Calculated properties

* cubic MgCaGe in F4̄3m, -3% (111) biaxial strain: HSE06@PBE theoretical band-gap energy 1.05 eV
* orthorhombic WTiO₅ in Pmn2₁: PET-MAD-S 1.6 (machine-learned potential) (remark: without LO-TO splitting) maximum zone-center phonon frequency (no LO-TO splitting) 994 cm^-1
* PbTiCSe in R3m, +0.75% biaxial strain in the (0001) plane: rev-vdW-DF2 energy relative to the unstrained structure 0.554 meV/atom, mean biaxial stress (tension positive) 0.534 GPa
* rhombohedral Ni₄GeSi in R3̄m: GGA-PBEsol calculated density 7.401 g/cc
* VSSe in P-6m2, +2% biaxial strain in the (0001) plane: r2SCAN+rVV10 near-Fermi-level density of states (DOS, window half-width ≈ 0.2 eV) 0.211 states/eV per atom, spin polarization near the Fermi level 0.46 %, maximum site-projected spin moment 1.094 μ_B
* Ba2BiSbO6 in R-3: r²SCAN relative energy vs. the Fm3̄m polymorph -7.61 meV/atom
* geikielite (TiMgO₃) in R3̄, pressure: 2.5 GPa: GGA-PBEsol (remark: without LO-TO splitting) maximum zone-center phonon frequency (no LO-TO splitting) 712 cm^-1 [lab value: TiMgO3 (R-3) at ambient pressure: highest zone-centre phonon 714 cm⁻¹ (powder, 293 K, Raman spectroscopy)]
* MnSiCO in Cm, -1.5% biaxial strain in the (001) plane: GGA-PBE average volume per atom 11.0 Å³/atom